## rubidium bromide (space group Fm-3m), using the RbI cell parameters
PBEsol results
modulus of rigidity (Hill average): 4.18 GPa
E_VRH: 9.53 GPa
elastic stiffness constant C11: 9.02 GPa
elastic stiffness constant C12: 2.10 GPa
elastic stiffness constant C44: 4.75 GPa
measured: unstrained RbBr (NaCl structure, Fm-3m): Young's modulus = 16.71 GPa (polycrystal, 298 K, Voigt-Reuss-Hill average of single-crystal constants, from single-crystal elastic constants); unstrained RbBr (rock salt, Fm-3m): shear modulus = 6.35 GPa (single crystal, 300 K, Hill average of measured single-crystal constants, ultrasonic pulse)

## CuPt-ordered InAlP2 (space group R3m)
PBEsol results
modulus of rigidity (Hill average): 38.00 GPa
E_VRH: 97.67 GPa
elastic stiffness constant C11: 133.7 GPa
elastic stiffness constant C12: 50.45 GPa
elastic stiffness constant C13: 42.44 GPa

## YPS4 (space group I-4)
PET-OMat-S+D3(BJ) (machine-learned potential) results
modulus of rigidity (Hill average): 16.65 GPa
E_VRH: 41.99 GPa
elastic stiffness constant C11: 62.75 GPa
elastic stiffness constant C12: 17.91 GPa
elastic stiffness constant C13: 19.54 GPa
elastic stiffness constant C33: 34.35 GPa

## tetragonal lanthanum orthovanadate
PET-OMAD-S (machine-learned potential) results
modulus of rigidity (Hill average): 30.03 GPa
E_VRH: 77.24 GPa
elastic stiffness constant C11: 103.9 GPa
elastic stiffness constant C12: 4.13 GPa
elastic stiffness constant C13: 44.32 GPa
elastic stiffness constant C33: 208.0 GPa

## Sn2NiPd (space group P-3m1)
PET-OMat-S (machine-learned potential) results
modulus of rigidity (Hill average): 35.27 GPa
E_VRH: 95.32 GPa
elastic stiffness constant C11: 136.4 GPa
elastic stiffness constant C12: 97.45 GPa
elastic stiffness constant C13: 82.77 GPa
elastic stiffness constant C33: 162.8 GPa

## B3 aluminum monophosphide
PET-OMAD-S (machine-learned potential) results
modulus of rigidity (Hill average): 43.01 GPa
E_VRH: 110.0 GPa
elastic stiffness constant C11: 121.4 GPa
elastic stiffness constant C12: 63.67 GPa
elastic stiffness constant C44: 56.18 GPa
maximum zone-centre vibrational frequency of the computational cell: 431.9 cm^-1

## lonsdaleite germanium
PET-OMAD-S (machine-learned potential) results
modulus of rigidity (Hill average): 41.87 GPa
E_VRH: 102.0 GPa
elastic stiffness constant C11: 119.9 GPa
elastic stiffness constant C12: 33.99 GPa
elastic stiffness constant C13: 26.69 GPa
elastic stiffness constant C33: 129.0 GPa
measured: Ge (Fd-3m): shear modulus = 54.8 GPa, Young's modulus = 131.9 GPa (298 K)

## anhydrous beryllium sulfate (space group I-4), (001) plane strained biaxially by +1.2%
PBEsol results
modulus of rigidity (Hill average): 32.32 GPa
E_VRH: 71.72 GPa
elastic stiffness constant C11: 80.24 GPa
elastic stiffness constant C12: -22.73 GPa
elastic stiffness constant C13: 23.60 GPa

## thallium bismuth disulfide (space group R-3m), pressure: 2 GPa
PET-OMAD-S (machine-learned potential) results
modulus of rigidity (Hill average): 23.76 GPa
E_VRH: 61.75 GPa
elastic stiffness constant C11: 90.01 GPa
elastic stiffness constant C12: 29.82 GPa
elastic stiffness constant C13: 40.92 GPa
elastic stiffness constant C33: 61.97 GPa

## defect chalcopyrite zinc aluminum selenide
LDA results
modulus of rigidity (Hill average): 27.91 GPa
E_VRH: 70.00 GPa
elastic stiffness constant C11: 69.25 GPa
elastic stiffness constant C12: 34.26 GPa
elastic stiffness constant C13: 37.16 GPa

## Co6WNb (space group P-6m2)
MACE-MPA-0 (machine-learned potential) results
modulus of rigidity (Hill average): 111.8 GPa
E_VRH: 291.8 GPa
elastic stiffness constant C11: 418.6 GPa
elastic stiffness constant C12: 169.8 GPa
elastic stiffness constant C13: 154.7 GPa
elastic stiffness constant C33: 449.0 GPa

## copper
EAM (force field) results
modulus of rigidity (Hill average): 47.95 GPa
E_VRH: 128.9 GPa
elastic stiffness constant C11: 170.0 GPa
elastic stiffness constant C12: 121.8 GPa
elastic stiffness constant C44: 75.80 GPa
isotropic Poisson ratio (VRH): 0.344
measured: shear modulus = 48.3 GPa (293 K, 99.9% purity), Young's modulus = 130 GPa (fcc), C11 = 166.1 GPa (single crystal), C12 = 122.1 GPa (single crystal, 298 K), C44 = 75.3 GPa (fcc, single crystal, 298 K), Poisson's ratio = 0.34 (fcc, 298 K)

## LaB2C2 (space group P4/mbm)
PET-OMAD-S (machine-learned potential) results
modulus of rigidity (Hill average): 106.5 GPa
E_VRH: 262.1 GPa
elastic stiffness constant C11: 399.8 GPa
elastic stiffness constant C12: 162.9 GPa
elastic stiffness constant C13: 66.12 GPa
elastic stiffness constant C33: 197.4 GPa

## AgLaSb2 (space group P4/nmm)
PET-OMAD-S (machine-learned potential) results
modulus of rigidity (Hill average): 28.71 GPa
E_VRH: 75.28 GPa
elastic stiffness constant C11: 108.9 GPa
elastic stiffness constant C12: 58.09 GPa
elastic stiffness constant C13: 44.72 GPa
elastic stiffness constant C33: 90.89 GPa

## B4PN3 (space group Cm)
PET-OMAD-S (machine-learned potential) results
modulus of rigidity (Hill average): 232.2 GPa
E_VRH: 544.2 GPa
maximum zone-centre vibrational frequency of the computational cell: 1100 cm^-1
mixing energy relative to BN and BP in the P63mc structure: 464.7 meV atom⁻¹
isotropic Poisson ratio (VRH): 0.172
Vickers hardness HV from an empirical formula: 35.06 GPa

## Al3NiPtCo (space group P4mm)
SevenNet-l3i5 (machine-learned potential) results
modulus of rigidity (Hill average): 38.17 GPa
E_VRH: 107.0 GPa
elastic stiffness constant C11: 211.9 GPa
elastic stiffness constant C12: 163.9 GPa
elastic stiffness constant C13: 172.2 GPa
elastic stiffness constant C33: 189.8 GPa

## TaWAl6 (space group Cmmm)
PET-OMat-S (machine-learned potential) results
modulus of rigidity (Hill average): 82.30 GPa
E_VRH: 204.2 GPa
isotropic Poisson ratio (VRH): 0.240
vL (polycrystal): 5.859 km/s
isotropic aggregate VS: 3.425 km/s
θD from the mean sound velocity: 452.7 K

## InAg2Au (space group P3m1)
SevenNet-0 (machine-learned potential) results
modulus of rigidity (Hill average): 9.00 GPa
E_VRH: 25.92 GPa
elastic stiffness constant C11: 71.99 GPa
elastic stiffness constant C12: 63.66 GPa
elastic stiffness constant C13: 73.48 GPa
elastic stiffness constant C33: 128.0 GPa

## Rh (space group Fm-3m), at 15 GPa
PET-OMAD-S (machine-learned potential) results
modulus of rigidity (Hill average): 216.1 GPa
E_VRH: 546.0 GPa
elastic stiffness constant C11: 609.2 GPa
elastic stiffness constant C12: 272.0 GPa
elastic stiffness constant C44: 255.1 GPa
isotropic Poisson ratio (VRH): 0.263
measured: Rh (Fm-3m) at ambient pressure: shear modulus = 153 GPa, C12 = 193.5 GPa (single crystal, 300 K), C44 = 184.1 GPa (single crystal, 300 K); Rh (fcc, Fm-3m) at ambient pressure: Young's modulus = 380 GPa (sample of hardness 135 HB), C11 = 413 GPa (300 K), Poisson's ratio = 0.26 (293 K)

## B1 strontium monoxide, pressure: 6 GPa
PBEsol results
modulus of rigidity (Hill average): 66.68 GPa
E_VRH: 168.9 GPa
elastic stiffness constant C11: 245.2 GPa
elastic stiffness constant C12: 58.01 GPa
elastic stiffness constant C44: 52.98 GPa
measured: SrO (Fm-3m) at ambient pressure: shear modulus = 58.7 GPa, Young's modulus = 142.3 GPa (300 K, Hill average of single-crystal elastic constants), C12 = 45 GPa (ultrasonic pulse-echo); SrO (NaCl type, Fm-3m) at ambient pressure: C11 = 173 GPa (single crystal, 298 K, adiabatic); SrO (rock salt, Fm-3m) at ambient pressure: C44 = 59 GPa (single crystal)

## MgSrO2 (space group P4/mmm)
rigid-ion Morse (force field) results
modulus of rigidity (Hill average): 54.96 GPa
E_VRH: 138.3 GPa
isotropic Poisson ratio (VRH): 0.259
vL (polycrystal): 6.285 km/s
isotropic aggregate VS: 3.586 km/s
θD from the mean sound velocity: 492.5 K

## Mo6SiGe (space group Pm-3)
PET-OMAD-S (machine-learned potential) results
modulus of rigidity (Hill average): 128.9 GPa
E_VRH: 328.1 GPa
maximum zone-centre vibrational frequency of the computational cell: 324.5 cm^-1
mixing energy relative to Mo3Si and Mo3Ge in the Pm-3n structure: 1.387 meV atom⁻¹
isotropic Poisson ratio (VRH): 0.273
vL (polycrystal): 6.538 km/s

## scheelite-type SrMoO4 (space group I41/a)
PET-OMAD-S (machine-learned potential) results
modulus of rigidity (Hill average): 32.40 GPa
E_VRH: 84.08 GPa
elastic stiffness constant C11: 115.9 GPa
elastic stiffness constant C12: 60.46 GPa
elastic stiffness constant C13: 43.88 GPa
elastic stiffness constant C33: 100.1 GPa
measured: shear modulus = 33 GPa, Young's modulus = 87 GPa, C11 = 119 GPa (tetragonal, single crystal, 298 K), C12 = 59.85 GPa (single crystal), C13 = 44.36 GPa (single crystal), C33 = 104.2 GPa (tetragonal)

## zircon-type lutetium vanadate (space group I4_1/amd)
PBEsol results
modulus of rigidity (Hill average): 54.86 GPa
E_VRH: 146.4 GPa
elastic stiffness constant C11: 268.3 GPa
elastic stiffness constant C12: 55.98 GPa
elastic stiffness constant C13: 92.88 GPa
elastic stiffness constant C33: 317.4 GPa

## AlScAs2 (space group P3m1)
PBEsol results
modulus of rigidity (Hill average): 12.58 GPa
E_VRH: 35.36 GPa
elastic stiffness constant C11: 85.69 GPa
elastic stiffness constant C12: 46.63 GPa
elastic stiffness constant C13: 51.99 GPa

## galena (lead monosulfide) (space group Fm-3m)
PBEsol results
modulus of rigidity (Hill average): 32.08 GPa
E_VRH: 81.54 GPa
elastic stiffness constant C11: 144.6 GPa
elastic stiffness constant C12: 16.74 GPa
elastic stiffness constant C44: 19.44 GPa
maximum zone-centre vibrational frequency of the computational cell: 121.2 cm^-1
measured: shear modulus = 31.9 GPa (295 K, Voigt-Reuss-Hill average of measured elastic constants), Young's modulus = 71.5 GPa (galena), C11 = 126 GPa (cubic, single crystal, 298 K), C12 = 29.8 GPa (300 K), C44 = 24.8 GPa (galena, single crystal, 298 K)

## ordered Sn0.25Si0.75 (space group P-4m2), -2.4% uniaxial strain parallel to [100]
PBEsol results
modulus of rigidity (Hill average): 44.05 GPa
E_VRH: 111.7 GPa
strain-induced change in total energy: 5.460 meV atom⁻¹
axial stress under uniaxial loading (tensile positive): -3.067 GPa
isotropic Poisson ratio (VRH): 0.268
vL (polycrystal): 6.140 km/s

## BaS3 (space group P-421m)
PBEsol results
modulus of rigidity (Hill average): 25.56 GPa
E_VRH: 63.51 GPa
elastic stiffness constant C11: 66.31 GPa
elastic stiffness constant C12: 36.80 GPa
elastic stiffness constant C13: 24.83 GPa

## GaAlScN3 (space group P3m1)
PET-MAD-S 1.6 (machine-learned potential) results
modulus of rigidity (Hill average): 149.2 GPa
E_VRH: 369.8 GPa
elastic stiffness constant C11: 484.6 GPa
elastic stiffness constant C12: 140.8 GPa
elastic stiffness constant C13: 85.32 GPa
elastic stiffness constant C33: 534.6 GPa

## ordered Cd0.5Hg0.5S (space group P-4m2)
PBEsol results
modulus of rigidity (Hill average): 16.60 GPa
E_VRH: 45.64 GPa
elastic stiffness constant C11: 89.66 GPa
elastic stiffness constant C12: 38.82 GPa
elastic stiffness constant C13: 54.75 GPa

## Hf2TaWN2 (space group P4mm)
PET-OMat-S (machine-learned potential) results
modulus of rigidity (Hill average): 81.38 GPa
E_VRH: 214.3 GPa
elastic stiffness constant C11: 361.4 GPa
elastic stiffness constant C12: 162.5 GPa
elastic stiffness constant C13: 139.1 GPa
elastic stiffness constant C33: 219.6 GPa

## sodium yttrium sulfide (space group R-3m)
WC results
modulus of rigidity (Hill average): 31.96 GPa
E_VRH: 78.46 GPa
elastic stiffness constant C11: 112.3 GPa
elastic stiffness constant C12: 28.56 GPa
elastic stiffness constant C13: 23.93 GPa